DFT results

La3YRh4 (space group Cm) was studied in GGA-PBEsol, where its compression modulus equals 90 GPa.
Within GGA-PBEsol, HfMnPdRh (space group F-43m) is found to have a lowest Γ-point phonon frequency excluding acoustic modes (imaginary reported as negative) of 123.0 cm^-1.
KGeH₃ (space group P2₁/m) was studied in HSE, where its computed energy gap equals 3.1 eV.
Mg2Zn3SSe4 (space group R3m) was studied in SevenNet-0 (machine-learned potential), where its atomic volume equals 24 Å3/atom.
Within GGA-PBEsol, SrWO₄ (space group P2/c) is found to have a Voigt–Reuss–Hill shear modulus of 38.46 GPa, a VRH Young's modulus of 100.6 GPa, a Hill-averaged Poisson ratio of 0.308, a longitudinal wave speed c_L in a polycrystal of 4.531 km/s and an isotropic aggregate V_S of 2.387 km/s.
scheelite-type YVO₄ (uniaxial strain ε = -2% along [001]) was studied in r²SCAN, where its atomic volume equals 12 Å3/atom. In the lab, unstrained YVO4 (I41/amd) shows a volume of 13.28 Å³/atom (diffraction).
Within r2SCANh, MgHg₂Zn₃S₆ (space group P3m1) is found to have a computed energy gap of 1.8 eV.
Within optPBE-vdW, Ta₂Nb₃VN₆ (space group P-6m2) is found to have a D(E) averaged from about 0.4 eV below to about 0.4 eV above E_F of 0.288 states/eV per atom.
Within SCAN+rVV10, SiSSe (space group Ima2) (under biaxial strain of -1% in the (010) plane) (remark: doubtful: it relaxed to a cell whose proportions differ from the given one's by over 8%) is found to have an E_strain of 0.935 meV per atom and an average in-plane stress (tensile positive) of -0.542 GPa.
Within GGA-PBEsol, Nb₄RuAlN₂ (space group P-6m2) is found to have a D(E) averaged from about 0.2 eV below to about 0.2 eV above E_F of 0.496 states/eV per atom, a Voigt–Reuss–Hill shear modulus of 107.2 GPa, a VRH Young's modulus of 277.3 GPa, a C11 of 370.0 GPa, a C12 of 120.5 GPa and a C13 of 164.2 GPa.
CoIr3Sb4Te4 (space group R3) (-2.4% biaxial strain in the (0001) plane) was studied in r²SCAN (remark: without LO-TO splitting), where its highest Γ-point phonon frequency equals 248 cm^-1.
Within LDA (VWN), LiYTe₂ (space group P3m1) is found to have a computed lowest direct bandgap of 1.953 eV.